orthorhombic perovskite calcium iridate; r2SCAN meta-GGA; atomic volume: 11.4 Å³/atom [expt.: CaIrO3 (Cmcm): volume 11.31 Å³/atom (205 K, diffraction)]